{"formula": "Ca1 Cu1 O1 Te1", "sg": "P4/nmm", "xc": "WC", "remark": "doubtful", "density of states within about 0.2 eV of the Fermi energy [states/eV per atom]": 0.760}
{"formula": "YbPdAs (ytterbium palladium arsenide)", "sg": "P-62m", "case": "under an applied pressure of 6 GPa", "xc": "LDA (VWN)", "density of states within about 0.2 eV of the Fermi energy [states/eV per atom]": 2.037}
{"formula": "intermetallic MoAl8", "sg": "I4/mmm", "xc": "HISS", "density of states within about 0.2 eV of the Fermi energy [states/eV per atom]": 0.411}
{"formula": "intermetallic Pd4MnNi4", "sg": "I4/mmm", "xc": "HSE12s", "density of states within about 0.2 eV of the Fermi energy [states/eV per atom]": 0.237, "spin polarization around the Fermi energy [%]": -16.15, "maximum spin magnetic moment on a single atom [Bohr magnetons]": 4.350}
{"formula": "intermetallic CoCuAl4", "sg": "C2/m", "xc": "WC", "density of states within about 0.2 eV of the Fermi energy [states/eV per atom]": 0.332}
{"formula": "intermetallic CoFe5", "sg": "Amm2", "xc": "HSE03", "density of states within about 0.2 eV of the Fermi energy [states/eV per atom]": 0.537, "spin polarization around the Fermi energy [%]": -61.56, "maximum spin magnetic moment on a single atom [Bohr magnetons]": 2.952}
{"formula": "CaLaRu4Ge4 (calcium lanthanum ruthenium germanide)", "sg": "P4/mmm", "case": "with the lattice vectors of CaLaCo4Ge4", "xc": "HSE03", "density of states within about 0.2 eV of the Fermi energy [states/eV per atom]": 0.552}
{"formula": "intermetallic BaPdGa6", "sg": "P4/mmm", "xc": "r2SCAN meta-GGA", "remark": "doubtful", "density of states within about 0.2 eV of the Fermi energy [states/eV per atom]": 0.327}
{"formula": "Ta2TiMoSi4", "sg": "Pmm2", "case": "+1% uniaxial strain along [010], other dimensions held", "xc": "HISS", "density of states within about 0.2 eV of the Fermi energy [states/eV per atom]": 0.300, "strain energy [meV atom⁻¹]": 2.128, "uniaxial stress (+ tensile, − compressive) [GPa]": 3.877}
{"formula": "AgNi3Al4", "sg": "P4/mmm", "xc": "rMS-RPBEl", "density of states within about 0.2 eV of the Fermi energy [states/eV per atom]": 0.335}
{"formula": "intermetallic TaMoW4", "sg": "C2/m", "xc": "r2SCAN meta-GGA", "density of states within about 0.2 eV of the Fermi energy [states/eV per atom]": 0.371}
{"formula": "intermetallic TiV4Mo", "sg": "Cmmm", "xc": "HSE06 hybrid DFT", "density of states within about 0.2 eV of the Fermi energy [states/eV per atom]": 0.784, "Voigt–Reuss–Hill shear modulus [GPa]": 60.02, "E_VRH [GPa]": 163.3, "Poisson's ratio from the Hill-averaged bulk and shear moduli": 0.360, "polycrystalline P-wave velocity [km/s]": 6.331, "isotropic aggregate VS [km/s]": 2.957}
{"formula": "hcp Ta", "sg": "P63/mmc", "xc": "WC+SOC", "density of states within about 0.2 eV of the Fermi energy [states/eV per atom]": 1.368}
{"formula": "intermetallic MnFe3Co3Ni", "sg": "P4mm", "xc": "DFT (PBEsol)", "density of states within about 0.2 eV of the Fermi energy [states/eV per atom]": 0.861, "spin polarization around the Fermi energy [%]": -62.27, "maximum spin magnetic moment on a single atom [Bohr magnetons]": 3.198}
{"formula": "intermetallic Cu2InGa4", "sg": "C2/m", "xc": "r2SCAN meta-GGA", "density of states within about 0.2 eV of the Fermi energy [states/eV per atom]": 0.307}
{"formula": "intermetallic AgPd5AlGa", "sg": "I4mm", "case": "with the lattice vectors of MgPd5AlGa", "xc": "SCAN", "density of states within about 0.2 eV of the Fermi energy [states/eV per atom]": 0.367}
{"formula": "CoTi2Se4", "sg": "C2/m", "xc": "BEEF-vdW", "density of states within about 0.2 eV of the Fermi energy [states/eV per atom]": 0.587, "spin polarization around the Fermi energy [%]": -39.94, "maximum spin magnetic moment on a single atom [Bohr magnetons]": 1.520}
{"formula": "PuSi (plutonium silicide)", "sg": "Pnma", "xc": "PBEsol+SOC", "density of states within about 0.2 eV of the Fermi energy [states/eV per atom]": 3.024, "maximum spin magnetic moment on a single atom [Bohr magnetons]": 4.769, "maximum magnitude of the site-projected orbital moment [Bohr magnetons]": 2.443}
{"formula": "Co2 Ga1 Ir2 Ti2 Zn1", "sg": "P-4m2", "xc": "DFT (PBEsol)", "density of states within about 0.2 eV of the Fermi energy [states/eV per atom]": 0.422, "spin polarization around the Fermi energy [%]": 72.13, "Voigt–Reuss–Hill shear modulus [GPa]": 53.45, "E_VRH [GPa]": 148.5, "C11 [GPa]": 349.0, "C12 [GPa]": 108.0}
{"formula": "intermetallic MnAl", "sg": "P4/mmm", "xc": "DFT (PBEsol)", "density of states within about 0.2 eV of the Fermi energy [states/eV per atom]": 0.543, "average Fermi velocity [10⁵ m/s]": 4.643, "spin polarization around the Fermi energy [%]": -39.79, "maximum spin magnetic moment on a single atom [Bohr magnetons]": 2.261, "experimental value": "MnAl (τ, P4/mmm): ordered moment = 1.94 μB (for Mn)"}
{"formula": "intermetallic Ti4Co5Al", "sg": "P4/mmm", "xc": "DFT (PBEsol)", "density of states within about 0.2 eV of the Fermi energy [states/eV per atom]": 1.005, "spin polarization around the Fermi energy [%]": 1.10, "maximum spin magnetic moment on a single atom [Bohr magnetons]": 0.690}
{"formula": "Fe1 S5 Te1 V2", "sg": "Cm", "xc": "DFT-LDA", "density of states within about 0.2 eV of the Fermi energy [states/eV per atom]": 0.621, "spin polarization around the Fermi energy [%]": -55.32, "maximum spin magnetic moment on a single atom [Bohr magnetons]": 2.007}
{"formula": "LaFeO3", "sg": "Imma", "case": "-1.6% biaxial strain in the (001) plane", "xc": "r2SCAN meta-GGA", "density of states within about 0.2 eV of the Fermi energy [states/eV per atom]": 0.237, "spin polarization around the Fermi energy [%]": -18.37, "maximum spin magnetic moment on a single atom [Bohr magnetons]": 3.959, "strain energy [meV atom⁻¹]": 5.692, "direction-averaged in-plane stress σip (positive for tension) [GPa]": -4.403, "experimental value": "unstrained LaFeO3 (Pnma): ordered moment = 4.65 μB (for Fe, 43 K, neutron powder diffraction)"}
{"formula": "Al5 Co2 Cu1 Ni1 Ru1", "sg": "Amm2", "xc": "r2SCAN meta-GGA", "density of states within about 0.2 eV of the Fermi energy [states/eV per atom]": 0.366}
{"formula": "NbW2Pt2Al4", "sg": "C222", "case": "at 8 GPa", "xc": "MS2", "remark": "doubtful: the average over energy may be far from the value at the Fermi level itself, and can even change the other way", "density of states within about 0.2 eV of the Fermi energy [states/eV per atom]": 0.660}
{"formula": "intermetallic Ca2In", "sg": "P-62m", "case": "with the lattice vectors of Sr2In", "xc": "HSE06 hybrid DFT", "density of states within about 0.2 eV of the Fermi energy [states/eV per atom]": 0.498, "Voigt–Reuss–Hill shear modulus [GPa]": 10.91, "E_VRH [GPa]": 24.78, "C11 [GPa]": 27.12, "C12 [GPa]": 5.76, "C13 [GPa]": 5.91}
{"formula": "1T-SiTe2", "case": "uniaxial strain ∥ [1-100]: +2.4%", "xc": "MN15-L", "density of states within about 0.2 eV of the Fermi energy [states/eV per atom]": 0.339, "average Fermi velocity [10⁵ m/s]": 4.580}
{"formula": "CaLaMn4As4 (calcium lanthanum manganese arsenide)", "sg": "P4/mmm", "xc": "PBEsol+SOC", "density of states within about 0.2 eV of the Fermi energy [states/eV per atom]": 0.948, "maximum spin magnetic moment on a single atom [Bohr magnetons]": 3.183, "maximum magnitude of the site-projected orbital moment [Bohr magnetons]": 0.026}
{"formula": "V4Au", "sg": "Fmmm", "xc": "DFT (PBEsol)", "density of states within about 0.2 eV of the Fermi energy [states/eV per atom]": 1.116}
{"formula": "AuAlSe2", "sg": "R3m", "xc": "vdW-DF-cx", "density of states within about 0.2 eV of the Fermi energy [states/eV per atom]": 0.156, "average Fermi velocity [10⁵ m/s]": 3.409}
{"formula": "LaSc2ZnN (lanthanum scandium zinc nitride)", "sg": "P4/mmm", "xc": "r2SCAN meta-GGA", "density of states within about 0.2 eV of the Fermi energy [states/eV per atom]": 0.761, "Voigt–Reuss–Hill shear modulus [GPa]": 51.42, "E_VRH [GPa]": 129.0, "C11 [GPa]": 158.9, "C12 [GPa]": 76.35, "C13 [GPa]": 32.93}
{"formula": "Ta7Ru", "sg": "I4/mmm", "xc": "DFT (PBEsol)", "density of states within about 0.2 eV of the Fermi energy [states/eV per atom]": 0.839}